formula & space group & system & experimental value & functional & remark & result \\
\hline
cubic IrAsSe & P213 & - & - & PET-OMAD-S (machine-learned potential) & - & bulk modulus B_0 155 GPa \\
β-cristobalite SiO2 & I-42d & +1% equibiaxial strain in (001) & unstrained SiO2 (P3221): volume = 12.56 Å³/atom (diffraction) & non-SCC DFTB (tight binding) & - & atomic volume 14.3 Å3/atom \\
YPtSb & F-43m & - & volume = 23.05 Å³/atom (diffraction) & LDA & - & atomic volume 22.6 Å3/atom \\
tetragonal PbZn2S2Se & I-4m2 & using the CdZn2S2Se cell parameters & - & HSE06@PBE & - & calculated band gap E_g 1.42 eV \\
tetragonal MgHgS2 & P-4m2 & - & - & PET-OMat-S (machine-learned potential) & - & C44 25.72 GPa; isotropic Poisson ratio (VRH) 0.349; v_L (polycrystal) 3.963 km/s; polycrystalline shear wave velocity 1.908 km/s; Θ_D (elastic) 218.7 K \\
tetragonal Cd2ZnSeTe2 & I-4m2 & - & - & PBEsol & - & C13 40.72 GPa; C33 62.67 GPa; C44 23.48 GPa; isotropic Poisson ratio (VRH) 0.339; v_L (polycrystal) 3.507 km/s; polycrystalline shear wave velocity 1.730 km/s \\
tetragonal NiPd & I41/amd & using the NiCu cell parameters & - & PBE & - & net spin moment 0.50 μB per atom \\
anti-NiAs-type NbN & - & - & NbN (phase not stated): band gap = 0 eV (a metal, no gap) & vdW-DF & - & calculated band gap E_g 0.00 eV \\
rhombohedral LiScS2 & R-3m & ε_[1-100] = +1.5%, uniaxial & - & PBEsol on HSE06 bands + SOC & - & isotropically averaged electron mobility μ_e at 300 K 67.49 cm2/V·s; longitudinal electron mobility (parallel to stress, 300 K) 64.73 cm2/V·s; average electron mobility perpendicular to the stress at 300 K 68.87 cm2/V·s; one-third of the trace of the hole mobility tensor at 300 K 29.80 cm2/V·s; hole mobility along the stress direction at 300 K 19.30 cm2/V·s; mean transverse hole mobility μ_h (⊥ loading axis, T = 300 K) 35.05 cm2/V·s \\
cubic Hg4Te3S & P-43m & - & - & r2SCAN & - & alloy formation enthalpy from the F-43m parent compounds HgTe and HgS 22.90 meV per atom \\
β-PdZn & P4/mmm & - & - & PBE & - & density of electronic states g(E) within roughly 0.2 eV on either side of the Fermi level 0.213 states/eV per atom; average band velocity magnitude at E_F 10.90 10⁵ m/s \\
hexagonal Ru2Si & P-62m & - & - & PBE & - & density of electronic states g(E) within roughly 0.2 eV on either side of the Fermi level 0.748 states/eV per atom \\
Mo3Ti & Pm-3n & - & - & PBEsol & - & isotropic Poisson ratio (VRH) 0.362; v_L (polycrystal) 6.005 km/s; polycrystalline shear wave velocity 2.791 km/s; Θ_D (elastic) 375.2 K \\
trigonal In3AlP4 & P3m1 & - & - & PBEsol & - & Voigt–Reuss–Hill shear modulus 34.07 GPa; VRH Young's modulus 88.08 GPa; C11 119.3 GPa; C12 50.97 GPa; C13 38.79 GPa \\
wurtzite BP & P63mc & - & BP (zincblende, F-43m): static permittivity = 11 (300 K) & PBEsol & - & ε(0) 9.4 \\
tetragonal Zr2TaWN2 & P4mm & - & - & revPBE & - & density of electronic states g(E) within roughly 0.2 eV on either side of the Fermi level 0.839 states/eV per atom \\
tetragonal KInTe2 & I4/mcm & - & - & PET-OMAD-S (machine-learned potential) & without LO-TO splitting & ω_max(Γ) 183 cm⁻¹ \\
rhombohedral B2AsSb & R3m & ε_[0001] = -3%, uniaxial & - & PBE+D3 & - & hole conductivity effective mass (directional harmonic mean) 0.225 m_0 \\
rhombohedral ZnSiN2 & R-3m & - & - & PET-OMAD-S (machine-learned potential) & - & C44 60.72 GPa; isotropic Poisson ratio (VRH) 0.298; v_L (polycrystal) 8.420 km/s; polycrystalline shear wave velocity 4.519 km/s; Θ_D (elastic) 735.9 K \\
B2 PdCu & Pm-3m & -2.4% equibiaxial strain in (001) & - & PBE & - & average band velocity magnitude at E_F 3.663 10⁵ m/s; orientationally averaged unscreened plasma frequency 5.632 eV; ω_p (basal plane) 5.717 eV; c-axis Drude plasma frequency 5.459 eV; mean ρ_0 × λ over crystal directions 9.895 10⁻¹⁶ Ω m²; bulk resistivity × MFP, basal plane 9.691 10⁻¹⁶ Ω m² \\
trigonal Ag2Ga3 & P-3m1 & - & - & PBEsol & - & atomic volume 18.3 Å3/atom \\
half-Heusler TiNiGe & - & at a pressure of 12 GPa & - & LDA & - & calculated band gap E_g 0.75 eV \\
cubic ZnIn2S4 & Fd-3m & using the CdIn2S4 cell parameters & - & LDA & - & average electron effective mass 0.08 m_0 \\
zincite (ZnO) & - & +0.5% equibiaxial strain in (0001) & unstrained ZnO (wurtzite, P63mc): a = 3.249, c = 5.207 Å (300 K); unstrained ZnO (zincite, P63mc): density = 5.61 g/cm³ & PBEsol & - & a-axis length 3.248 Å; cell length c 5.189 Å; calculated density 5.703 g cm⁻³; nearest-neighbor distance averaged over all atoms 1.973 Å; smallest first-neighbour distance of zinc 1.973 Å; first-shell Zn bond distance (max.) 1.980 Å \\